First-principles data

PBEsol, at 300 K with vibrations run on Y2CuAg2 (I4/mmm) finished: atomic volume at 300 K with phonon contributions (PBEsol) = 20.68 A^3/atom
PBEsol, at 300 K with vibrations run on LaTcPO (P4/nmm) finished: atomic volume at 300 K with phonon contributions (PBEsol) = 17.37 A^3/atom
PBEsol, at 300 K with vibrations run on monoclinic La₂Hg₂Cd₁₂Zn₃ (C2/m) finished: atomic volume at 300 K with phonon contributions (PBEsol) = 21.34 A^3/atom
PBEsol, at 300 K with vibrations run on shandite (Ni₃Pb₂S₂) finished: atomic volume at 300 K with phonon contributions (PBEsol) = 17.51 A^3/atom [observed: volume 17.51 Å³/atom (diffraction)]
PBEsol, at 300 K with vibrations run on rock-salt YbSe (Fm-3m) finished: atomic volume at 300 K with phonon contributions (PBEsol) = 23.83 A^3/atom [observed: volume 22.67 Å³/atom (diffraction)]
PBEsol, at 300 K with vibrations run on tetragonal LaAlSi (I4₁md) finished: atomic volume at 300 K with phonon contributions (PBEsol) = 22.47 A^3/atom
PBEsol, at 300 K with vibrations run on orthorhombic Ti₂TaN₃ (Immm) finished: atomic volume at 300 K with phonon contributions (PBEsol) = 9.82 A^3/atom
PBEsol, at 300 K with vibrations run on hexagonal Zr₅Ti (P-62m) finished: atomic volume at 300 K with phonon contributions (PBEsol) = 21.63 A^3/atom
PBEsol, at 300 K with vibrations run on hexagonal SrRhHgH (P-6m2) finished: atomic volume at 300 K with phonon contributions (PBEsol) = 18.25 A^3/atom
PBEsol, at 300 K with vibrations run on cubic NaLaO₂ (Fd-3m) finished: atomic volume at 300 K with phonon contributions (PBEsol) = 16.70 A^3/atom
PBEsol, at 300 K with vibrations run on orthorhombic Er₂AlSi₂ (Immm) finished: atomic volume at 300 K with phonon contributions (PBEsol) = 19.47 A^3/atom [observed: volume 19.56 Å³/atom (diffraction)]
PBEsol, at 300 K with vibrations run on orthorhombic HgInSbTe (Pmm2) finished: atomic volume at 300 K with phonon contributions (PBEsol) = 35.01 A^3/atom
PBEsol, at 300 K with vibrations run on hexagonal Hf₄Al₃ (P6/mmm) finished: atomic volume at 300 K with phonon contributions (PBEsol) = 18.86 A^3/atom
PBEsol, at 300 K with vibrations run on tetragonal Mg₃ZrHg₅ (I4mm) finished: atomic volume at 300 K with phonon contributions (PBEsol) = 20.84 A^3/atom
PBEsol, at 300 K with vibrations run on YbH2 (P-62m) finished: atomic volume at 300 K with phonon contributions (PBEsol) = 10.85 A^3/atom [observed: YbH2 (Fm-3m): volume 12.13 Å³/atom (diffraction)]
PBEsol, at 300 K with vibrations run on tetragonal MgSnSb₂ (P-4m2) finished: atomic volume at 300 K with phonon contributions (PBEsol) = 34.39 A^3/atom
PBEsol, at 300 K with vibrations run on orthorhombic ScB₂C₂ (Pbcn) finished: atomic volume at 300 K with phonon contributions (PBEsol) = 9.81 A^3/atom
PBEsol, at 300 K with vibrations run on BeSi2As2 (I41/amd) finished: atomic volume at 300 K with phonon contributions (PBEsol) = 19.16 A^3/atom
PBEsol, at 300 K with vibrations run on cubic KB₆ (Pm-3m) finished: atomic volume at 300 K with phonon contributions (PBEsol) = 10.72 A^3/atom
PBEsol, at 300 K with vibrations run on TiP2 (P4/nmm) finished: atomic volume at 300 K with phonon contributions (PBEsol) = 13.98 A^3/atom
PBEsol, at 300 K with vibrations run on Y2Au2Cd (P4/mbm) finished: atomic volume at 300 K with phonon contributions (PBEsol) = 22.91 A^3/atom
PBEsol, at 300 K with vibrations run on orthorhombic YbPdAl (Pnma) finished: atomic volume at 300 K with phonon contributions (PBEsol) = 19.42 A^3/atom
PBEsol, at 300 K with vibrations run on rhombohedral Ho₂BeO₃(CO₃) (R32) finished: atomic volume at 300 K with phonon contributions (PBEsol) = 12.15 A^3/atom
PBEsol, at 300 K with vibrations run on orthorhombic CuZn (Pnma) finished: atomic volume at 300 K with phonon contributions (PBEsol) = 12.50 A^3/atom [observed: CuZn (Pm-3m): volume 12.77 Å³/atom (diffraction)]